DFT results

crystal	symmetry	method	cell volume per atom [Å³/atom]	experiment
Hf2IrAl3	R-3m	DFT (LDA)	16.1	-
zincblende gallium(III) phosphide	-	DFT (LDA)	20.1	volume 20.24 Å³/atom (diffraction)